Computed values

- trigonal Al2S2Se2V [P-3m1]: hybrid DFT (HSE06) computed smallest valence-to-conduction band separation at the same k-point 1.70 eV, bandgap calculated with spin–orbit coupling (SOC) 1.53 eV
- Al6WO12 [R-3]: hybrid DFT (HSE06) computed smallest valence-to-conduction band separation at the same k-point 4.51 eV, bandgap calculated with spin–orbit coupling (SOC) 4.15 eV, density ρ 5.31 g/cm³, ΔE vs. competing phases 40 meV/atom
- rhombohedral Ge2SeTe [R-3m]: hybrid DFT (HSE06) computed smallest valence-to-conduction band separation at the same k-point 0.52 eV, density ρ 6.03 g/cm³, ΔE vs. competing phases 90 meV/atom
- tetragonal Be3MgSe4 [P-4m2]: hybrid DFT (HSE06) computed smallest valence-to-conduction band separation at the same k-point 3.49 eV, bandgap calculated with spin–orbit coupling (SOC) 3.36 eV, density ρ 3.97 g/cm³, ΔE vs. competing phases 54 meV/atom
- geikielite (magnesium titanium trioxide) [R-3]: hybrid DFT (HSE06) computed smallest valence-to-conduction band separation at the same k-point 5.33 eV [experiment: band gap = 3.7 eV (298 K)]
- trigonal LuO2SY [P3m1]: hybrid DFT (HSE06) computed smallest valence-to-conduction band separation at the same k-point 4.31 eV
- tetragonal B3CuNaSe [I4/mmm]: hybrid DFT (HSE06) computed smallest valence-to-conduction band separation at the same k-point 1.18 eV
- monoclinic F21Hf3LuZn3 [C2/c]: PBE0 computed smallest valence-to-conduction band separation at the same k-point 9.30 eV, density ρ 4.52 g/cm³, ΔE vs. competing phases 16 meV/atom
- orthorhombic germanium(IV) oxide [Pmn21]: hybrid DFT (HSE06) computed smallest valence-to-conduction band separation at the same k-point 4.10 eV, density ρ 6.07 g/cm³, ΔE vs. competing phases 25 meV/atom [experiment: GeO2 (phase not stated): density = 4.228 g/cm³ (298 K); GeO2 (rutile, P42/mnm): band gap = 4.68 eV (10 K, optical absorption)]
- tetragonal Ge2MnO6 [P42/mnm]: r2SCAN+U computed smallest valence-to-conduction band separation at the same k-point 1.51 eV
- rhombohedral AlSSi [R-3m]: hybrid DFT (HSE06) computed smallest valence-to-conduction band separation at the same k-point 2.17 eV
- orthorhombic BrMoNaO6 [P21212]: r2SCAN+rVV10 computed smallest valence-to-conduction band separation at the same k-point 2.93 eV